Simulation summary

Task: estimate the r²SCAN result for Sc2Ni2Sn (P4/mbm).
Answer: density of states N(E) averaged over approximately EF ± 0.2 eV 0.609 states/eV per atom

Task: estimate the r2SCAN+D3(BJ) result for antimony trisulfide (Sb2S3) (C2/m).
Answer: me* 0.36 m0

Q: What does PBE give for Mn3Fe3Si2 (R3m) (remark: doubtful)?
A: The unit-cell parameter a is 3.958 angstrom and the lattice parameter c is 19.45 angstrom.

Q: What does LDA give for a neutral missing S atom (VS) in MoSSe (P-6m2) (24 atoms per supercell)?
A: The computed highest occupied to lowest unoccupied eigenvalue gap is 0.016 eV.

Q: What does r²SCAN give for Ti substituting for Nb in fergusonite YNbO4 (C2/c) (1 in 4)?
A: The substitution energy is 2.04 eV.

Q: What does PBE0@PBE give for KInTe2 (I4/mcm)?
A: The computed maximum gap around the Fermi energy is 2.503 eV and the computed highest occupied to lowest unoccupied eigenvalue gap is 2.503 eV.

Task: estimate the r2SCAN+D3(BJ) result for a sheet of Zr2SSe3 (Cm) (3 layers) (remark: doubtful).
Answer: E_vac − E_CBM 5.21 eV

Task: estimate the PW91 result for ScTiN2 (R-3m).
Answer: density of states N(E) averaged over approximately EF ± 0.4 eV 0.300 states/eV per atom

Task: estimate the PBEsol result for a (10-11) slab of tetraindium tritelluride (In4Te3) (R-3m) (film thickness 3.7 Å).
Answer: surface energy σ 0.44 J/m^2

Q: What does SevenNet-0 (machine-learned potential) give for Sr2Ca4SnGeO2 (Cmmm)?
A: The formation energy from the elements is -1.58 eV per atom.

Q: What does WC give for a neutral S vacancy in a sheet of TaS2 (36-atom cell) (remark: doubtful)?
A: The density of states N(E) averaged over approximately EF ± 0.4 eV is 0.458 states/eV per atom.

Q: What does r²SCAN give for a (110) slab of cadmium oxide (CdO) (Fm-3m) (film thickness 8.3 Å)?
A: The density of states N(E) averaged over approximately EF ± 0.2 eV is 0.144 states/eV per atom.

Q: What does LAK give for a neutral O vacancy (next to 1 Ir and 1 Mo) in IrMoO5 (Amm2) (under +1.2% of biaxial strain in the (001) plane (on the ordered crystal's own axes), 28-atom cell, from the pure elements) (remark: doubtful: it includes the strain energy of another functional's geometry)?
A: The formation enthalpy is 3.13 eV.

Task: estimate the PBEsol result for thortveitite-type Cd2As2O7 (C2/m) (remark: doubtful: it includes the strain energy of another functional's geometry).
Answer: formation energy from the elements -1.27 eV per atom

Task: estimate the PBEsol+D3 result for Al7P2As5 (R3m).
Answer: computed maximum gap around the Fermi energy 1.280 eV and computed highest occupied to lowest unoccupied eigenvalue gap 1.280 eV

Task: estimate the PBE result for the (101) surface of AgO (P42/mmc) (11.1 Å film).
Answer: density of states N(E) averaged over approximately EF ± 0.2 eV 0.501 states/eV per atom

Task: estimate the r²SCAN result for the vanadium aluminum carbide MAX phase (10-10) surface (P63/mmc) (film thickness 7.5 Å).
Answer: surface energy σ 3.28 J/m^2

Q: What does LDA give for the Ge2SeTe (010) surface (Cm) (film thickness 4.0 Å)?
A: The E_vac − E_CBM is 4.28 eV.

Task: estimate the LDA+U result for the (010) surface of Li2MnO2F (Cc) (8.7 Å film).
Answer: net spin moment 0.67 μB/atom

Task: estimate the r2SCAN+D3(BJ) result for a freestanding sheet of Bi2Sb2SeTe5 (C2/m) (2L).
Answer: cleavage energy Ecl 0.30 J/m^2

Task: estimate the PET-MAD-S 1.6 (machine-learned potential) result for Ga2Sc3N5 (C2/m).
Answer: atomic volume 10.6 Å^3/atom

Experiment gives bulk CsCl (Pm-3m) a band gap of 8.3 eV.
Task: estimate the PBEsol result for the (001) surface of rock-salt CsCl (Fm-3m) (3.4 Å film).
Answer: computed bandgap energy 4.54 eV

Task: estimate the MACE-MPA-0 (machine-learned potential) result for a neutral Cr-on-Mo antisite defect (CrMo) (site 2 of 2) in Mo3CrN4 (P-6m2) (supercell size: 32 atoms, reference: pure elements).
Answer: formation enthalpy 0.11 eV

Task: estimate the LDA result for a neutral interstitial Li atom (Li_i) in In2AlGaO6 (R3) (supercell size: 40 atoms, reference: pure elements) (remark: doubtful: it includes the strain energy of another functional's geometry).
Answer: formation enthalpy -0.47 eV

Task: estimate the MACE-MPA-0 (machine-learned potential) result for a (100) slab of hafnium oxide (HfO2) (P42/nmc) (film thickness 5.3 Å).
Answer: surface energy σ 1.63 J/m^2

Task: estimate the optB86b-vdW result for Pb substituting for Cu in CuAgGa2Se4 (I-4) (1 in 4) (remark: doubtful: it includes the strain energy of another functional's geometry).
Answer: substitution energy 1.20 eV

Task: estimate the r²SCAN result for Sr2CaMoO6 (Fm-3m).
Answer: unit-cell parameter a 8.265 angstrom, density 4.791 g cm⁻³, mean NN distance 2.144 angstrom and mean separation ⟨d⟩ between strontium and its 12 closest neighbors 2.926 angstrom

Task: estimate the PBE result for Cl substituting for S (ClS) (next to 3 Cu and 1 Ga) in copper gallium sulfide (CuGaS2) (Cm) (-1% (10-10) epitaxial strain, dopant fraction 1/16).
Answer: density of states N(E) averaged over approximately EF ± 0.4 eV 0.153 states/eV per atom

Task: estimate the r2SCAN+D3(BJ) result for As substituting for Se in SiSeS (Pban) (1 in 16) (remark: doubtful: it includes the strain energy of another functional's geometry).
Answer: substitution energy 1.68 eV

Task: estimate the r²SCAN result for In substituting for Sn (InSn) (site 2 of 4) in Sn2Ge2C (Cm) (8.33% In-doped).
Answer: density of states N(E) averaged over approximately EF ± 0.4 eV 0.107 states/eV per atom

Q: What does optB88-vdW give for a sheet of orthorhombic GeS (Pnma) (4 layers)?
A: The cleavage energy Ecl is 0.59 J/m^2.

As measured, Al2O3 (R-3c) has a volume of 8.50 Å³/atom (diffraction).
Q: What does PBEsol give for α-alumina?
A: The atomic volume is 8.6 Å^3/atom.